tetragonal Sn₃HfS₈ [P4̄m2, no. 115] by SevenNet-0 (machine-learned potential) (remark: without LO-TO splitting) => top optical phonon 363 cm-1
H₂FeO₂, sheet, biaxial in-plane strain ε = -1% by MACE-MPA-0 (machine-learned potential) (remark: without LO-TO splitting) => top optical phonon 3795 cm-1
MoSi2-type CuHf₂ [I4/mmm, no. 139] by r²SCAN (remark: without LO-TO splitting) => top optical phonon 163 cm-1
sulvanite-type copper tantalum telluride by GGA-PBE (remark: without LO-TO splitting) => top optical phonon 217 cm-1
tetragonal Hg₄CdS₅ [I4̄m2, no. 119] by Stillinger-Weber (force field) (remark: without LO-TO splitting) => top optical phonon 365 cm-1
orthorhombic PAsO₄ [Pnma, no. 62] by MACE-MPA-0+D3(BJ) (machine-learned potential) (remark: without LO-TO splitting) => top optical phonon 1124 cm-1
hexagonal B₄N₃As [P6̄m2, no. 187] by PBE+D3(BJ) (remark: without LO-TO splitting) => top optical phonon 1567 cm-1
tetragonal Cd₂HgSeTe₂ [I4̄m2, no. 119] by Stillinger-Weber (force field) (remark: without LO-TO splitting) => top optical phonon 239 cm-1
rhombohedral TiSnPb₂O₆ [R3m, no. 160] by MACE-MPA-0 (machine-learned potential) (remark: without LO-TO splitting) => top optical phonon 720 cm-1
HfZrO4 [R-3m], at 1.5 GPa by MACE-MPA-0 (machine-learned potential) (remark: without LO-TO splitting) => top optical phonon 579 cm-1
AuCu2 [P-3m1], -2% uniaxial strain along [0001] by EAM (force field) (remark: without LO-TO splitting) => top optical phonon 271 cm-1
hexagonal VTaBe₂P₂ [P6̄m2, no. 187] by MACE-MPA-0 (machine-learned potential) (remark: doubtful: it relaxed to a cell whose proportions differ from the given one's by over 8%; without LO-TO splitting) => top optical phonon 864 cm-1
cubic Li₂O (lithia) [Fm3̄m, no. 225], under biaxial strain of +1.2% in the (110) plane by PBE+D3 (remark: without LO-TO splitting) => top optical phonon 562 cm-1; vs observed: unstrained Li2O (antifluorite, Fm-3m): highest zone-centre phonon 520 cm⁻¹ (powder, Raman spectroscopy)
orthorhombic PtRhO₄ [Cmmm, no. 65] by MACE-MPA-0 (machine-learned potential) (remark: without LO-TO splitting) => top optical phonon 622 cm-1
trigonal indium sulphide [P3̄m1, no. 164], under biaxial strain of +1% in the (0001) plane by PBE+D3(BJ) (remark: without LO-TO splitting) => top optical phonon 284 cm-1; vs observed: unstrained In2S3 (tetragonal defect spinel, I41/amd): highest zone-centre phonon 367 cm⁻¹ (Raman scattering)
MgInAlO4 [R3m] by MACE-MPA-0 (machine-learned potential) (remark: without LO-TO splitting) => top optical phonon 670 cm-1